{"compound": "Ta3VO10", "space_group": "Pm", "system": "on the lattice of Ta3NbO10", "method": "PBE+U", "calculated band gap [eV]": 1.50}
{"compound": "Co7Fe8Ni", "space_group": "P4/mmm", "system": "(001) biaxial strain, ε = +2%", "method": "MEAM (force field)", "volume [Å³ per atom]": 11.8}
{"compound": "Br2LuO2Sc", "space_group": "P4mm", "system": "under biaxial strain of -3.6% in the (001) plane, other dimensions fixed", "method": "PBE+D3(BJ)", "static permittivity": 14.1}
{"compound": "FeRuS4", "space_group": "P2/m", "system": "(010) biaxial strain, ε = +1.5%", "method": "SevenNet-l3i5 (machine-learned potential)", "volume [Å³ per atom]": 14.7}
{"compound": "BiGaO6Pb2", "space_group": "Fm-3m", "method": "GGA-PBE", "lowest optical phonon at the zone centre (negative if imaginary) [cm⁻¹]": -176.9}
{"compound": "CsCl-type CsH", "space_group": "Pm-3m", "method": "LDA", "calculated smallest direct gap [eV]": 2.491, "expt.": "CsH (Fm-3m): band gap = 4.4 eV (at zero pressure)"}
{"compound": "GeFe2O4", "space_group": "Fd-3m", "method": "r²SCAN", "remark": "doubtful: it includes the strain energy of another functional's geometry", "energy of formation [eV per atom]": -1.54}
{"compound": "FeTe", "space_group": "Cmme", "system": "(001) biaxial strain, ε = -1.2%", "method": "rev-vdW-DF2", "density of states within about 0.4 eV of the Fermi level [states/eV per atom]": 0.836, "largest spin moment on one atom [μB]": 1.755, "energy relative to the unstrained cell [meV/atom]": 2.239, "mean in-plane stress, positive in tension [GPa]": -1.309, "expt.": "unstrained FeTe (P4/nmm): ordered moment = 2 μB (for Fe)"}
{"compound": "L12 MnPt3", "space_group": "Pm-3m", "method": "GGA-PBE", "remark": "doubtful", "bulk modulus [GPa]": 218}
{"compound": "GeS", "space_group": "P63/mmc", "method": "GGA-PBE", "volume [Å³ per atom]": 20.7, "expt.": "GeS (Pnma): volume = 20.54 Å³/atom (diffraction)"}
{"compound": "zinc-blende GaN", "method": "GGA-PBEsol", "hole mass (harmonic mean over directions) [m_e]": 0.352, "expt.": "GaN (zincblende, wurtzite): hole mass = 0.6 m_e (300 K)"}
{"compound": "MgO6Zn5", "space_group": "Cm", "method": "GGA-PBE", "lattice constant a [Å]": 17.04, "lattice constant b [Å]": 3.288, "lattice constant c [Å]": 5.272, "density [g/cm³]": 5.030, "mean distance to the nearest neighbour [Å]": 1.994, "β of the conventional cell [°]": 90.00}